Simulation summary

1. HfSSe (#12), at 3 GPa: r²SCAN+rVV10 theoretical electronic band gap 0.54 eV
2. Li2H2OS (#6): HSE06@PBE theoretical electronic band gap 4.26 eV
3. GaSbO4 (#152): HSE06@PBE theoretical electronic band gap 3.85 eV
4. NaSnP (#186): GW (G0W0@PBE) theoretical electronic band gap 0.97 eV; vs measured: optical gap 0.95 eV (from a Tauc plot for an indirect gap, at an unstated temperature, by diffuse reflectance)